Calculated properties

yttrium orthoaluminate (YAlO₃) (space group Imma) | SevenNet-0 (machine-learned potential) | average volume per atom 10.4 Å³ per atom [experiment: YAlO3 (P63/mmc): volume = 12.34 Å³/atom (diffraction)]
GaSrSi (space group I4₁md) | PBEsol | average volume per atom 22.9 Å³ per atom
LiBiTe2 (space group R-3m) | PET-OMAD-S (machine-learned potential) | average volume per atom 28.4 Å³ per atom
calcium disulfide (CaS₂) (space group Immm) | HSE06 | average volume per atom 23.5 Å³ per atom
FeNb₅ (space group P4/mmm), (001) in-plane biaxial strain of -0.8% | MEAM (force field) | average volume per atom 16.7 Å³ per atom
Ru₂YGeSi (space group Fmm2) | PBEsol | average volume per atom 16.8 Å³ per atom
dinickel boride (Ni₂B) (space group I4/mcm), +2.4% uniaxial strain parallel to [001] | OFR2 | average volume per atom 8.6 Å³ per atom [experiment: unstrained Ni2B (I4/mcm): volume = 8.82 Å³/atom (diffraction)]
Na2LiI3Br6 (space group C2/m) | BLYP | average volume per atom 39.6 Å³ per atom
lithium peroxide (LiO) (space group Immm) | vdW-DF2 | average volume per atom 9.0 Å³ per atom [experiment: LiO (P63/mmc): volume = 8.37 Å³/atom (diffraction)]
Sn₂CdAs₂ (space group R3̄m) | rVV10 | average volume per atom 26.3 Å³ per atom
SnGe₅Se₅Te (space group P3m1), under an applied pressure of 1 GPa | PET-OMAD-S (machine-learned potential) | average volume per atom 22.8 Å³ per atom
Al₄AuRh₃ (space group P4/mmm) | r2SCAN | average volume per atom 13.9 Å³ per atom
Al2Ga3BP6 (space group Pmm2) | PBEsol | average volume per atom 18.6 Å³ per atom
1T-HfS2 (space group P-3m1), -1.5% uniaxial strain along [11-20] | rev-vdW-DF2 | average volume per atom 21.7 Å³ per atom
Zn₂Ba₂AsSbF₂ (space group P4mm), -1.5% uniaxial strain parallel to [100] | GAM | average volume per atom 24.2 Å³ per atom
AlSrO₃ (space group Pm3̄m) | HSE06 | average volume per atom 10.9 Å³ per atom
MgHg₂STe₂ (space group Cm) | PET-MAD-S 1.6 (machine-learned potential) | average volume per atom 31.4 Å³ per atom
VZr₃N₄ (space group Pmm2) | r2SCAN | average volume per atom 11.2 Å³ per atom
Ge3Se2Te (space group P21/m) | PBEsol (remark: doubtful: the cell's symmetry or starting geometry may have kept it from a lower structure) | average volume per atom 22.9 Å³ per atom
HfSiO4 (space group I41/amd) | MS1 | average volume per atom 10.7 Å³ per atom [experiment: volume = 10.73 Å³/atom (diffraction)]
MgZn5O6 (space group P-3m1), +0.5% uniaxial strain along [0001] | r2SCAN | average volume per atom 9.7 Å³ per atom
ScPtPdIn (space group F-43m), -3.6% biaxial strain in the (111) plane | HSE06 | average volume per atom 16.8 Å³ per atom
Pd₃AgTa₂ (space group Pm) | r2SCAN | average volume per atom 15.9 Å³ per atom
barium hexafluorosilicate (BaSiF₆) (space group R3̄m), +1% uniaxial strain parallel to [0001] | PBEsol | average volume per atom 13.0 Å³ per atom [experiment: unstrained BaSiF6 (R-3m): volume = 13.08 Å³/atom (diffraction)]